First-principles data

We ran r²SCAN on Lu<sub>2</sub>MnNi<sub>2</sub> [Immm] and found that its cell volume per atom is 17.7 Å3/atom. Experimentally, CuInTe2 (I-42d) has a volume of 29.33 Å³/atom (diffraction). When CuInTe2 [Pmn21] is calculated with r²SCAN+rVV10, the cell volume per atom is 29.9 Å3/atom. We ran mBEEF on NdPt2Ge2 [I4/mmm] and found that its cell volume per atom is 19.0 Å3/atom. We ran rev-vdW-DF2 on SnBiSe3 [P21/m] and found that its cell volume per atom is 27.5 Å3/atom. As measured, AuAl2 (Fm-3m) has a volume of 18.00 Å³/atom (diffraction). When purple gold (AuAl<sub>2</sub>) is calculated with vdW-DF3-opt2, the cell volume per atom is 18.4 Å3/atom. We ran PET-OMat-S (machine-learned potential) on Be8CoIrAl2 [P-4m2] (1 + 1 superlattice) and found that its cell volume per atom is 9.2 Å3/atom. When TiPt<sub>4</sub> [R-3m] is calculated with GGA-PBEsol, the cell volume per atom is 15.0 Å3/atom. We ran GGA-PBEsol on Li<sub>2</sub>CaPH [Cmcm] and found that its cell volume per atom is 14.5 Å3/atom. When Ru<sub>3</sub>AsP [P3m1] (superlattice with a 1 + 1 repeat) is calculated with PET-OMAD-S (machine-learned potential), the cell volume per atom is 14.3 Å3/atom. We ran PET-OMat-S (machine-learned potential) on VMoNi<sub>4</sub> [Pmmm] (superlattice with a 1 + 1 repeat) and found that its cell volume per atom is 11.9 Å3/atom. When MoWB4 [R3m] (1 + 1 superlattice) is calculated with SevenNet-l3i5 (machine-learned potential), the cell volume per atom is 9.3 Å3/atom. When CrFeIr<sub>2</sub> [Pmm2] (superlattice with a 1 + 1 repeat) is calculated with SevenNet-0 (machine-learned potential), the cell volume per atom is 13.0 Å3/atom. When SiGeS4 [P-3m1] (1 + 1 superlattice) is calculated with rVV10, the cell volume per atom is 19.5 Å3/atom. Experiment gives KNbO3 (P4mm) a volume of 12.98 Å³/atom (diffraction). We ran HSE on tetragonal KNbO<sub>3</sub> and found that its cell volume per atom is 12.9 Å3/atom. When ordered Sr<sub>0.5</sub>Ca<sub>0.5</sub>F<sub>2</sub> [P4/nmm] (superlattice with a 4 + 4 repeat) is calculated with HSE, the cell volume per atom is 15.0 Å3/atom. When CoAlGe [Pnma] is calculated with GGA-PBEsol, the cell volume per atom is 14.1 Å3/atom. We ran r²SCAN on Ba<sub>2</sub>SnPbO<sub>6</sub> [P4/mmm] (superlattice with a 2 + 2 repeat) and found that its cell volume per atom is 14.9 Å3/atom. When CuAgIn<sub>2</sub>Te<sub>4</sub> [Pm] (superlattice with a 1 + 1 repeat) is calculated with optB88-vdW, the cell volume per atom is 34.2 Å3/atom. We ran PET-OMAD-S (machine-learned potential) on Mo<sub>2</sub>SiP [Pmc2<sub>1</sub>] (superlattice with a 1 + 1 repeat) and found that its cell volume per atom is 14.4 Å3/atom. We ran r²SCAN on Ru2Si [Pnma] and found that its cell volume per atom is 13.0 Å3/atom. We ran r²SCAN on YNi<sub>2</sub>SiGe [P4/nmm] (superlattice with a 1 + 1 repeat) and found that its cell volume per atom is 15.2 Å3/atom. When Mn2VSi [F-43m] is calculated with LDA, the cell volume per atom is 11.1 Å3/atom. When AgAuCu<sub>2</sub>Co<sub>2</sub>Sn<sub>2</sub> [Pmmm] (superlattice with a 2 + 2 repeat) is calculated with SevenNet-0 (machine-learned potential) (remark: doubtful: it relaxed to a cell whose proportions differ from the given one's by over 8%), the cell volume per atom is 15.5 Å3/atom. Measurements on ZnO (P63mc) find a volume of 11.90 Å³/atom (293 K, diffraction). We ran rigid-ion Morse (force field) on ZnO and found that its cell volume per atom is 11.6 Å3/atom.